Calculations on CrKRb2I6 in P-3m1 with DFT-HSE06 yield a cell volume per atom of 50.3 Å³/atom.
With revTPSS, we obtain for GaFe2 in P-3m1 a density of electronic states g(E) within roughly 0.2 eV on either side of the Fermi level of 0.459 states/eV per atom, a mean Fermi velocity ⟨v_F⟩ of 5.318 10⁵ m/s, an electron spin polarization in an energy window around E_F of -20.63 % and a max. atomic spin moment m_s of 2.343 μB.
With DFT-r2SCAN, we obtain for K6Na6BiAs3 in Cm (on the lattice of K6Na6BiSb3) a calculated band gap of 0.29 eV.
Calculations on Rh3Pu in Pm-3m with r²SCAN-L yield a cell volume per atom of 16.0 Å³/atom. In the lab, Rh3Pu (Pm-3m) shows a volume of 16.51 Å³/atom (diffraction).